Calculated properties

formula & space group & method & calculated band gap [eV] & expt. \\
\hline
InAl₂P₃ & Cc & HSE06 hybrid DFT & 2.31 & - \\
chalcopyrite silver gallium selenide & I4̄2d & an optimally tuned hybrid with spin-orbit coupling & 1.66 & band gap = 1.7 eV (optical absorption edge) \\